cubic HgCr$_2$Se$_4$ [Fd-3m] by revPBE+D3 (remark: D3 may have made this false) => energy of formation -0.54 eV per atom
hardystonite (Ca$_2$ZnSi$_2$O$_7$) by PBE0 => energy of formation -2.87 eV per atom
monoclinic YCd$_4$O(BO$_3$)$_3$ [Cm] by SCAN => energy of formation -2.25 eV per atom
Cr23C6 [Fm-3m] by vdW-DF2 => energy of formation 0.03 eV per atom [measured: formation enthalpy = -87.2 kcal/mol, or -0.13 eV/atom (298 K)]
stannite Cu$_2$ZnGeSe$_4$ [I-42m] by vdW-DF2 => energy of formation -0.39 eV per atom
MnGeP$_2$ chalcopyrite by MS2 => energy of formation -0.16 eV per atom
PtSe2 [P-3m1] by rev-vdW-DF2 => energy of formation -0.38 eV per atom
monoclinic CsBi$_4$Te$_6$ [C2/m] by optB88-vdW => energy of formation -0.39 eV per atom
orthorhombic NaB$_{15}$ [Imma] by rev-vdW-DF2 => energy of formation -0.06 eV per atom
orthorhombic ZrGeTe$_4$ [Cmc2$_1$] by OFR2 => energy of formation -0.57 eV per atom
zincospiroffite (Zn$_2$Te$_3$O$_8$) by HSEsol => energy of formation -1.23 eV per atom [measured: formation enthalpy = -1.373 eV/atom (powder, 298.15 K, acid-solution calorimetry in 5 N HCl)]
CsCl-type HfRh by DFT-PBEsol => energy of formation -0.82 eV per atom [measured: formation enthalpy = -191.6 kJ/mol (experimental value quoted from Topor and Kleppa)]
orthorhombic Mo$_2$C by PET-OMATPES (a learned potential that was trained on r2SCAN), at its own relaxed structure and not DFT's => energy of formation -0.14 eV per atom [measured: formation enthalpy = -52.3 kJ/mol (orthorhombic, 298 K)]
bixbyite In$_2$O$_3$ by DFT (r2SCAN) => energy of formation -1.85 eV per atom [measured: formation enthalpy = -925.8 kJ/mol (298 K, Kubaschewski thermochemical tables)]
tetragonal HgF [I4/mmm] by DFT-PBE => energy of formation -1.20 eV per atom [measured: formation enthalpy = -485.34 kJ/mol for Hg2F2 (298 K)]
hexagonal Cs$_3$As [P6$_3$cm] by DFT-PBE => energy of formation -0.27 eV per atom
trigonal CsNO$_3$ [P3$_1$] by r2SCAN+rVV10 => energy of formation -1.14 eV per atom [measured: formation enthalpy = -1.0244 eV/atom (298 K)]
SmK3As2S8 [C2/c] by DFT (LDA) => energy of formation -0.94 eV per atom
AlB2-type LuB$_2$ [P6/mmm] by DFT (r2SCAN) => energy of formation -0.77 eV per atom
CePO4 [P21/c] by rev-vdW-DF2 => energy of formation -3.06 eV per atom [measured: formation enthalpy = -1964 kJ/mol (powder, 298 K, oxide melt solution calorimetry)]
hexagonal Pt$_2$B [P6$_3$/mmc] by rev-vdW-DF2 => energy of formation -0.17 eV per atom
trigonal SrMn$_2$As$_2$ [P-3m1] by DFT-PBE => energy of formation -0.56 eV per atom
cubic CeN [Fm-3m] by revPBE+D3 => energy of formation -1.51 eV per atom [measured: formation enthalpy = -78.2 kcal/mol, or -1.7 eV/atom (298 K)]
alpha-Fe$_2$O$_3$ [R-3c] by DFT-PBEsol => energy of formation -1.31 eV per atom [measured: formation enthalpy = -196.5 kcal/mol (hematite, 298 K)]